Simulation summary

At the PET-OMat-S (machine-learned potential) level, TaMoPd10 in C2/m shows a volume of 15 Å³ per atom.

At the BLYP level, CaZn3O4 in P-4m2 shows a volume of 14 Å³ per atom.

At the SevenNet-0 (machine-learned potential) level, CsZn2BO3Cl2 in R32 (biaxially strained by -1% in the (0001) plane) shows a volume of 24 Å³ per atom.

At the r2SCAN+SOC level, Fr2PdH6 in Fm-3m shows a volume of 21 Å³ per atom.

At the PET-OMat-S (machine-learned potential) level, GaB2NAs2 in P3m1 (6 GPa) shows a volume of 13 Å³ per atom.

According to TPSS, I2BrF in C2/m (remark: doubtful: it includes the strain energy of another functional's geometry) has a mixing energy relative to IBr and IF in the Cmcm structure of -14.38 meV/atom.

According to MACE-MPA-0 (machine-learned potential), Cd3SSe2 in Cc has a formation energy per atom of -0.6 eV atom⁻¹.

According to PBEsol, L12 Ni3Sn in Pm-3m has a volume of 12 Å³ per atom. In the lab, it shows a volume of 13.03 Å³/atom (diffraction).

According to r2SCAN+rVV10+SOC, La4Ti3O12 in R-3 (biaxially strained by +1.2% in the (11-20) plane) has a calculated Eg^dir of 3.401 eV. Experiment gives unstrained La4Ti3O12 (R-3) a band gap of 3.95 eV (powder, diffuse reflectance onset).

According to PBEsol, Cs2HfF6 in P-3m1 (remark: without LO-TO splitting) has a top zone-centre optical mode of 572 cm-1.

According to r2SCAN, MnCoRhSn in Pmmm (remark: doubtful: it relaxed to a cell whose proportions differ from the given one's by over 8%) has a formation energy per atom of -0.3 eV atom⁻¹.

According to LDA, Te in P3121 (at 0.5 GPa) has a volume of 31 Å³ per atom. In experiments on Te (P3121) at ambient pressure, the volume is 33.99 Å³/atom (diffraction).